{"formula": "orthorhombic TlHgCl3", "sg": "No. 62", "lab value": "a = 9.16, b = 4.355, c = 14.04 Å (powder X-ray diffraction, on the paper's own axes)", "xc": "BLYP", "remark": "it relaxed far from the starting structure", "lattice parameter along the a axis [Å]": 10.805, "lattice constant b [Å]": 4.735, "lattice parameter c [Å]": 15.195}
{"formula": "tetragonal BiCuOSe", "sg": "No. 129", "xc": "B3LYP", "E_f [eV per atom]": -0.66}
{"formula": "benitoite-type BaTiSi3O9", "xc": "RPBE", "isotropic shear modulus [GPa]": 53.8, "effective isotropic Young modulus Y [GPa]": 137, "isotropic Poisson's ratio": 0.270, "elastic stiffness c11 [GPa]": 165, "elastic stiffness c12 [GPa]": 54.7, "elastic stiffness c13 [GPa]": 65.7}
{"formula": "cubic Fe2MnGa", "sg": "No. 225", "xc": "DFT (r2SCAN)", "volume per atom [Å³/atom]": 12.8}
{"formula": "rhombohedral CdCl2", "sg": "No. 166", "lab value": "volume = 24.94 Å³/atom (diffraction)", "xc": "DFT-LDA", "volume per atom [Å³/atom]": 23.2}
{"formula": "monoclinic InSb2Se4Br", "sg": "No. 12", "xc": "PBE0", "E_f [eV per atom]": -0.47}
{"formula": "triclinic Pb2V2O5(SeO3)2", "sg": "No. 2", "case": "r²SCAN-relaxed geometry", "xc": "DD-r²SCANH with spin-orbit coupling", "calculated minimum direct band gap [eV]": 4.26}
{"formula": "rock-salt CsH", "xc": "r²SCAN+rVV10", "elastic stiffness c33 [GPa]": 28.9, "elastic stiffness c44 [GPa]": 4.1, "elastic stiffness c66 [GPa]": 4.1}